First-principles data

[r²SCAN] CaSrHf2O6 (Pmm2): calculated minimum direct band gap = 4.615 eV
[rev-vdW-DF2] trigonal TiMoSTe3 (P3m1) (remark: doubtful: the gap is so narrow that the bands may be crossed or inverted): calculated minimum direct band gap = 0.242 eV
[PBEsol+D3(BJ)] AlN (Fm-3m): calculated minimum direct band gap = 5.835 eV [experimental value: AlN (F-43m): smallest direct gap 5.93 eV (film, spectroscopic ellipsometry)]
[GW (G0W0@PBE)] orthorhombic lithium tetrabromogallate (Cmmm): calculated minimum direct band gap = 2.758 eV
[AM05] monoclinic Si5GeN8 (Pm): calculated minimum direct band gap = 4.130 eV
[GGA-PBE] tetragonal hafnium zirconate (I4_1/a): calculated minimum direct band gap = 4.342 eV
[WC] rhombohedral In2Ga3N5 (R-3m): calculated minimum direct band gap = 0.757 eV [experimental value: In2Ga3N5 (alloy, P63mc): band gap 2.05 eV (film, optical transmission)]
[PBE0] Sn3N4 (P31c), +2.4% uniaxial strain along [1-100]: calculated minimum direct band gap = 2.119 eV [experimental value: unstrained Sn3N4 (γ, spinel, Fd-3m): band gap 1.6 eV (direct, approximate)]
[TPSS] rhombohedral KLiNb2O6 (R32): calculated minimum direct band gap = 2.062 eV
[HSE06@PBE] tetragonal Cd2SSe (P-4m2), +1% strain applied along the [100] axis: calculated minimum direct band gap = 1.486 eV
[LDA] rutile germanium(IV) oxide (P4_2/mnm), +1.12% [110]/[001] shear strain: calculated minimum direct band gap = 1.319 eV [experimental value: unstrained GeO2 (rutile, P42/mnm): band gap 4.68 eV]
[GW (G0W0@PBE)] rhombohedral gallium monophosphide (R-3m): calculated minimum direct band gap = 1.761 eV [experimental value: GaP (F-43m): smallest direct gap 2.89 eV]
[GGA-PBEsol] BaAl2SnO6 (I-42m), on the lattice of SrAl2SnO6: calculated minimum direct band gap = 0.991 eV
[r2SCAN+rVV10] Mo2Se3Te (Imm2): calculated minimum direct band gap = 1.007 eV [experimental value: Mo2Se3Te (alloy, P63/mmc): optical gap 1.42 eV (1 layer, photoluminescence peak)]
[r²SCAN] cubic BaSrMgTeO6 (F-43m): calculated minimum direct band gap = 3.254 eV
[RPBE] hexagonal Sr3ReH7 (P6_3/mmc): calculated minimum direct band gap = 1.117 eV
[WC] germanium monophosphide, 2D sheet: calculated minimum direct band gap = 1.862 eV
[LDA (VWN)] h-boron nitride, relaxed from P63/mmc: calculated minimum direct band gap = 3.391 eV [experimental value: BN (hexagonal layered, P63/mmc): smallest direct gap 6.36 eV (film, 300 K, photocurrent excitation spectroscopy)]
[HSE06@PBE] monoclinic Cd2SnSiN4 (Pc), +1.5% [010]/[001] shear strain: calculated minimum direct band gap = 1.611 eV
[GGA-PBEsol] sinoite (disilicon dinitride oxide), biaxial ε∥ = +1.2%, (010) plane: calculated minimum direct band gap = 4.725 eV
[TASK] 10H-zinc monosulfide (P6_3mc), biaxial ε∥ = -1.6%, (0001) plane: calculated minimum direct band gap = 3.857 eV [experimental value: unstrained ZnS (zincblende, F-43m): band gap 3.54 eV (300 K, direct)]
[LDA] Hf2TiO6 (I4/mmm): calculated minimum direct band gap = 1.339 eV
[HSE06@PBE] monoclinic zirconium disulphide (P2_1/c), -0.75% strain applied along the [001] axis: calculated minimum direct band gap = 1.974 eV
[GLLB-SC] trigonal BaCa2Sb2 (P-3m1), in the unit cell of BaCa2Bi2: calculated minimum direct band gap = 2.812 eV
[GW (G0W0@PBE)] tetragonal hafnium(IV) silicate (I-4m2), biaxial ε∥ = -0.75%, (001) plane: calculated minimum direct band gap = 6.198 eV
[HSEsol] gamma-gallium monoselenide (R3m), biaxial ε∥ = +3%, (0001) plane: calculated minimum direct band gap = 0.769 eV [experimental value: unstrained GaSe (R3m): band gap 2.01 eV (295 K, photoluminescence peak)]
[GFN1-xTB (tight binding)] monoclinic AlB5N5P (Cm) (remark: doubtful: the gap is so narrow that the bands may be crossed or inverted): calculated minimum direct band gap = 0.217 eV
[PBE+D3] monoclinic GeSiO4 (C2), under 12 GPa pressure: calculated minimum direct band gap = 4.387 eV
[r²SCAN] monoclinic silicon(IV) oxide (Cc), under 6 GPa pressure: calculated minimum direct band gap = 6.744 eV [experimental value: SiO2 (P42/mnm) at ambient pressure: optical gap 8.75 eV (single crystal, 290 K, optical absorption threshold)]
[HSE06@PBE] monoclinic Si5GeP8 (Cc): calculated minimum direct band gap = 1.166 eV
[HSE06@PBE] orthorhombic GaAl4As5 (Imm2): calculated minimum direct band gap = 2.141 eV
[GW (G0W0@PBE)] trigonal YLuO3 (P3m1), in the unit cell of LaLuO3 (remark: doubtful): calculated minimum direct band gap = 4.969 eV